Calculated properties

Task: estimate the GGA-PBEsol result for a (001) thin film of Ag8Cu (parent-cubic {311} orientation, with a thickness of about 11 Å).
Answer: lattice constant a 2.869 Å, lattice constant b 9.432 Å, mean distance to the nearest neighbour 2.732 Å and height between the outermost atoms 9.233 Å

Task: estimate the r2SCAN meta-GGA result for the As_Te defect in KHgTlTe in F-43m (1 in every 8 substituted).
Answer: lattice constant a 8.119 Å, mean distance from the doped site to its 8 nearest neighbours 3.396 Å and change in volume per atom -2.015 %

Task: estimate the r2SCAN meta-GGA result for K substituting for Ti in Ti3Sn in Pm-3m (1 in 24).
Answer: lattice constant a 4.190 Å, mean distance from the doped site to its 12 nearest neighbours 3.086 Å and change in volume per atom 2.570 %

Task: estimate the r2SCAN meta-GGA result for Y6RhIn2 in P-62m.
Answer: lattice constant a 8.645 Å and lattice constant c 3.891 Å

Q: What does GGA-PBEsol give for Sn2Si5CGe6 in P1?
A: The lattice constant a is 3.885 Å, the lattice constant b is 8.777 Å and the lattice constant c is 9.539 Å.

Task: estimate the GGA-PBEsol result for Au substituting for Co in Ru6CoCuAl8 in P4/mmm (1 in 4).
Answer: lattice constant a 4.179 Å, lattice constant c 11.94 Å, mean distance from the doped site to its 8 nearest neighbours 2.664 Å and change in volume per atom 0.811 %

Task: estimate the r2SCAN meta-GGA result for B3 ZnO.
Answer: lattice constant a 4.553 Å
Experiment gives it a = 4.47 Å (zinc-blende).

Q: What does r2SCAN meta-GGA give for Pt substituting for Ag in AgCu6 in R-3 (1 in 4)?
A: The lattice constant a is 6.841 Å, the lattice constant c is 6.348 Å, the mean distance from the doped site to its 12 nearest neighbours is 2.600 Å and the change in volume per atom is -0.479 %.

Task: estimate the r2SCAN meta-GGA result for Fe5Co7Pt2 in C2/m.
Answer: lattice constant a 12.23 Å, lattice constant b 4.071 Å and lattice constant c 8.663 Å

Q: What does r2SCAN meta-GGA give for the Au_Cu defect in Hf4RhCu in P4/mmm (1 in every 4 substituted)?
A: The lattice constant a is 3.218 Å, the lattice constant c is 10.93 Å, the mean distance from the doped site to its 8 nearest neighbours is 2.903 Å and the change in volume per atom is 1.275 %.

Task: estimate the r2SCAN meta-GGA result for BaPd4SnP2 in P4/mmm.
Answer: lattice constant a 4.080 Å and lattice constant c 9.842 Å

Task: estimate the r2SCAN meta-GGA result for the Pt_Ir defect (site 2 of 2) in Mg3IrO6 in R-3 (1 in every 4 substituted) (remark: not the ground state).
Answer: lattice constant a 8.585 Å, lattice constant c 10.17 Å, mean distance from the doped site to its 6 nearest neighbours 1.959 Å and change in volume per atom -0.102 %

Task: estimate the r2SCAN meta-GGA result for P substituting for Te in Cd2HgS2Te in I-4m2 (1 in 5).
Answer: lattice constant a 4.275 Å, lattice constant c 18.36 Å, mean distance from the doped site to its 4 nearest neighbours 2.507 Å and change in volume per atom -2.301 %

Q: What does r2SCAN meta-GGA give for MnPtCu2 in I4/mmm?
A: The lattice constant a is 3.738 Å, the lattice constant c is 7.576 Å, the density is 11.83 g/cm³, the mean distance to the nearest neighbour is 2.643 Å and the shortest distance between two atoms is 2.643 Å.

Q: What does r2SCAN meta-GGA give for Ag2CdSiSe2Te2 in C2?
A: The lattice constant a is 13.65 Å, the lattice constant b is 6.086 Å and the lattice constant c is 6.044 Å.

Task: estimate the r2SCAN meta-GGA result for the Se_C defect (site 1 of 2) in ε-Fe2N-type W2C (1 in every 9 substituted).
Answer: lattice constant a 5.357 Å, lattice constant c 4.790 Å, mean distance from the doped site to its 6 nearest neighbours 2.428 Å and change in volume per atom 5.673 %

Task: estimate the r2SCAN meta-GGA result for the Li_Sc defect in rock-salt ScN (1 in every 16 substituted).
Answer: lattice constant a 4.492 Å, mean distance from the doped site to its 6 nearest neighbours 2.323 Å and change in volume per atom -0.372 %

Q: What does r2SCAN meta-GGA give for the Ni_Ir defect in Sr4IrO6 in R-3c (1 in every 4 substituted)?
A: The lattice constant a is 9.710 Å, the lattice constant c is 11.84 Å, the mean distance from the doped site to its 6 nearest neighbours is 1.954 Å and the change in volume per atom is -0.898 %.

Task: estimate the rev-vdW-DF2 result for the Cl_Se defect (site 1 of 5) in ordered W0.75Mo0.25S0.75Se1.25 in P3m1 (1 in every 15 substituted).
Answer: lattice constant a 3.244 Å, lattice constant c 25.57 Å, mean distance from the doped site to its 3 nearest neighbours 2.509 Å and change in volume per atom -0.676 %

Task: estimate the GGA-PBEsol result for SnSiGe2 in P3m1.
Answer: lattice constant a 4.109 Å and lattice constant c 13.56 Å

Task: estimate the r2SCAN meta-GGA result for Ti2NAs in R3m.
Answer: lattice constant a 3.175 Å, lattice constant c 17.63 Å, density 5.979 g/cm³, mean distance to the nearest neighbour 2.243 Å and shortest distance between two atoms 2.104 Å

Q: What does HSE06 hybrid DFT give for LiCNS in Pnma?
A: The lattice constant a is 12.57 Å, the lattice constant b is 3.709 Å, the lattice constant c is 5.299 Å, the density is 1.748 g/cm³, the mean distance to the nearest neighbour is 1.505 Å and the shortest distance between two atoms is 1.174 Å.
In the lab, it shows a = 12.151, b = 3.736 Å (single crystal, single-crystal X-ray diffraction, on the paper's own axes).

Q: What does r2SCAN meta-GGA give for the Si_N defect (next to 2 Ga and 4 Sc) in ordered Sc0.75Ga0.25N in Cmmm (dopant: Si, 25%)?
A: The lattice constant a is 6.603 Å, the lattice constant b is 10.27 Å, the lattice constant c is 3.182 Å, the mean distance from the doped site to its 6 nearest neighbours is 2.643 Å and the change in volume per atom is 21.24 %.

Task: estimate the HSE06 hybrid DFT result for the Ni_Mg defect in MgAl2O4 in Cmcm (1 in every 6 substituted).
Answer: lattice constant a 2.776 Å, lattice constant b 9.171 Å, lattice constant c 9.381 Å and change in volume per atom 0.492 %